Calculated properties

Q: What does r2SCAN give for Pd6BeSb2 [P-62m]?
A: The volume is 15.7 Å³/atom.

Task: estimate the r2SCAN+rVV10 result for Ag2Ga2TeS3 [C2].
Answer: volume 23.2 Å³/atom

Q: What does HSE06 give for Ba4Ta2O9 [P321]?
A: The volume is 17.3 Å³/atom.
Experimentally, Ba4Ta2O9 (P63/m) has a volume of 17.83 Å³/atom (diffraction).

Task: estimate the PBEsol result for Ta3Ge2 [P4/mbm].
Answer: volume 16.2 Å³/atom

Task: estimate the r2SCAN+rVV10 result for LiNi2Cu3 [P4mm].
Answer: volume 11.0 Å³/atom

Q: What does r2SCANh give for Mg15NiS16 [I4/mmm] (no spin)?
A: The volume is 17.4 Å³/atom.

Q: What does r2SCANh give for CrCd8Ge7P16 [I-4]?
A: The volume is 22.3 Å³/atom.

Q: What does r2SCAN+rVV10 give for Sc4PS2 [Cmcm]?
A: The volume is 18.5 Å³/atom.

Task: estimate the r2SCAN result for MgGaAlS4 [I-4].
Answer: volume 22.1 Å³/atom

Q: What does r2SCAN+rVV10 give for Ca3(TeO3)2Br2 [C2/m]?
A: The volume is 20.3 Å³/atom.

Q: What does HSE06 give for PrZrO2N [P21/c]?
A: The volume is 13.8 Å³/atom.

Q: What does PBE0 give for Mg8Sc15CrO32 [R-3m]?
A: The volume is 11.8 Å³/atom.

Task: estimate the r2SCAN result for tetragonal iron hemiboride [I4/mcm].
Answer: volume 9.2 Å³/atom
Experimentally, it has a volume of 9.24 Å³/atom (diffraction).

Q: What does r2SCAN give for Pr3TlN [Pm-3m]?
A: The volume is 26.2 Å³/atom.

Q: What does r2SCAN+U+rVV10 give for CrO(PO4) [P4/n]?
A: The volume is 10.9 Å³/atom.

Q: What does r2SCAN+rVV10 give for Ca4FeNi2C5 [C2/m]?
A: The volume is 15.7 Å³/atom.

Q: What does r2SCAN give for ThHf2N4 [Cmcm]?
A: The volume is 13.3 Å³/atom.

Task: estimate the PBEsol result for Ti2Ge3Si [Pmma].
Answer: volume 15.2 Å³/atom

Q: What does r2SCAN+rVV10 give for Sr2Sc2O5 [Ima2]?
A: The volume is 14.8 Å³/atom.

Task: estimate the HSE06 result for CdZnSi2P4 [I-4].
Answer: volume 20.1 Å³/atom

Task: estimate the r2SCAN result for ordered Mn2Ga0.5Al0.5 [C2/m] (NSP calculation).
Answer: volume 11.5 Å³/atom

Task: estimate the r2SCAN+rVV10 result for Ba4P2O [Cmce].
Answer: volume 31.4 Å³/atom

Q: What does r2SCAN give for D8m pentatungsten trisilicide?
A: The volume is 14.5 Å³/atom.

Task: estimate the r2SCAN+rVV10 result for AuIn5Te8 [P-42m].
Answer: volume 34.7 Å³/atom